{"formula": "Ba₂SbBr", "sg": "R3̄m, no. 166", "xc": "PBEsol+D3(BJ)", "volume [Å³/atom]": 37.6}
{"formula": "Ca3SiO", "sg": "Imma", "case": "-1% uniaxial strain along [100]", "xc": "r²SCAN", "volume [Å³/atom]": 20.8, "measured": "unstrained Ca3SiO (Pnma): volume = 20.98 Å³/atom (diffraction)"}